Simulation summary

With rev-vdW-DF2, we obtain for fcc neon a mass per unit volume of 1.50 g cm⁻³ and a decomposition energy ΔEd (compound minus competing phases) of -30 meV per atom. In the lab, it shows a density of 1.43 g/cm³ (solid). Calculations on Nb₄BaO₆ (P4/mmm, tetragonal) with r2SCAN yield a net magnetization of 0.00 Bohr magnetons per atom. With r2SCAN, we obtain for MoCa₃O₆ (213̄4) (R3̄, rhombohedral) a surface formation energy of 0.95 J m-2. Calculations on Rh₁₅TiY₁₆ (Fm3̄m, cubic) with r2SCAN yield an average volume per atom of 20.2 Å³/atom. With r²SCAN+rVV10, we obtain for Cs2SiS3 (C2/m) a formation enthalpy of -1.35 eV/atom. With DD-r²SCANH with spin-orbit coupling, we obtain for copper cadmium germanium sulfide (Pc, monoclinic) a calculated bandgap energy of 1.63 eV. In the lab, Cu2CdGeS4 (orthorhombic wurtzite-like, Pmn21) shows a band gap of 2.05 eV (quoted from earlier experiment). With r2SCAN, we obtain for CuNiSc (Imma, orthorhombic) a mass per unit volume of 6.60 g cm⁻³, a decomposition energy ΔEd (compound minus competing phases) of 14 meV per atom, an atomisation energy per atom of 4.54 eV/atom and a D(EF) of 0.54 per eV per atom. Calculations on Ga₂Mn₆N (001) (P4/mmm, tetragonal) with r2SCAN yield a surface formation energy of 1.23 J m-2. With r2SCAN, we obtain for HeNb₄Co₆Si₂ (Amm2, orthorhombic) (no spin) a mass per unit volume of 8.29 g cm⁻³, an atomisation energy per atom of 4.91 eV/atom and a D(EF) of 0.831 per eV per atom. With r2SCAN, we obtain for a neutral cadmium-site vacancy (VCd) in defect chalcopyrite cadmium aluminum sulfide (I4̄, tetragonal) (Cd-rich) a formation energy E_f of 4.63 eV. With r2SCAN, we obtain for Al₃GaP₄ (P4̄3m, cubic) a high-frequency dielectric constant ε∞ (r2SCAN) of 7.83. Calculations on Ba7Cu24ZnO32 (P1) with r²SCAN+U yield a largest site-resolved magnetic moment of 0.63 μ_B, a saturation magnetic polarisation Js of 0.00 T and a magnetic energy difference ΔE = E_other − EFM (lowest-energy other order) of -123 meV per magnetic atom.